compound, symmetry, system, theory, remark, average volume per atom [Å³ per atom], experiment
YBi2O4Cl, "P4/mmm, no. 123", -, PBEsol, -, 16.3, volume 16.46 Å³/atom (diffraction)
TaMo6, "Fmmm, no. 69", -, EAM (force field), -, 15.9, -
K4Cl3Br, R-3m, +2% biaxial strain in the (0001) plane, PBEsol, -, 32.1, -
BiSbTe3, "R3m, no. 160", -, LDA, -, 32.3, -
TiPtSe4, P-3m1, -, GFN1-xTB (tight binding), doubtful: it relaxed to a cell whose proportions differ from the given one's by over 8%, 18.9, -
TiMo2TaSe8, "Pmm2, no. 25", -, GFN1-xTB (tight binding), doubtful: it relaxed to a cell whose proportions differ from the given one's by over 8%, 19.6, -
2H-SiC, "P6_3mc, no. 186", hexagonal wurtzite as starting point, PBEsol, -, 10.3, volume 10.34 Å³/atom (diffraction)
Pb2SrTi3O9, "Amm2, no. 38", -, SevenNet-0 (machine-learned potential), -, 12.7, -
ordered ZnSe0.5Te0.5, "Pmn2_1, no. 31", -, r2SCAN, -, 25.6, -
NiAl3, "R-3m, no. 166", (0001) plane strained biaxially by +1.5%, PBEsol, -, 14.5, -
ordered Zr0.4Ti0.6N, "R-3m, no. 166", pressurized to 3 GPa, PBEsol, -, 10.2, -
SiCO4, "P2_1, no. 4", (010) plane strained biaxially by +0.8%, PBEsol, -, 10.8, -
TiW2MoS8, "P3m1, no. 156", -, optB88-vdW, -, 18.7, -
C1b MnPtSn, -, pressurized to 12 GPa, MACE-MPA-0 (machine-learned potential), -, 18.6, MnPtSn (F-43m) at ambient pressure: volume 20.48 Å³/atom (diffraction)
In3NPAs, "P3m1, no. 156", -, PBEsol, -, 22.7, -
ZrTiN2, P4/mmm, -, PBEsol, -, 10.8, -
Hf2WTi2C5, "R3m, no. 160", [1-100] axis strained uniaxially by +2.25%, PBEsol, -, 11.0, -
PbSi2Ge3, "C222, no. 21", (010) plane strained biaxially by -1.5%, PBE, -, 24.7, -
In4PSb2As, "Pm, no. 6", -, MACE-MPA-0 (machine-learned potential), -, 31.8, -
Ga2SiO5, Pnnm, +0.5% biaxial strain in the (010) plane, PBE, -, 12.2, -
Ca2AsCl, "P3m1, no. 156", (0001) plane strained biaxially by +1.5%, PBE+D3, -, 30.4, -
GaB3N2As2, "P3m1, no. 156", -, GFN1-xTB (tight binding), -, 11.3, -
Ti3MoSi4, Pmmm, -1.5% biaxial strain in the (010) plane, PBEsol, -, 14.0, -
ilmenite LiNbO3, -, (0001) plane strained biaxially by -1.5%, PBEsol, -, 10.8, unstrained LiNbO3 (R-3): volume 11.26 Å³/atom (diffraction)
AlBN2, "Amm2, no. 38", pressurized to 2 GPa, vdW-DF-cx, -, 9.8, -
β-CuCl, -, [1-100] axis strained uniaxially by +2%, PET-OMat-S+D3(BJ) (machine-learned potential), -, 18.9, unstrained CuCl (P63mc): volume 21.25 Å³/atom (diffraction)
Au, Fm-3m, -, MS2, -, 16.9, volume 16.96 Å³/atom (diffraction)
Al4P2AsSb, "Pmm2, no. 25", pressurized to 2 GPa, PBEsol, -, 22.5, -
MnHg2Sn2, "Fmmm, no. 69", -, PBEsol, -, 22.3, -
Sr2ZrTiO6, "P4mm, no. 99", -, PBEsol, -, 13.0, -
anti-CdI2-type Ti2O, "P-3m1, no. 164", pressurized to 6 GPa, LAK, -, 12.2, -
ordered MoSe1.5Te0.5, "P3m1, no. 156", -, LDA, -, 20.5, -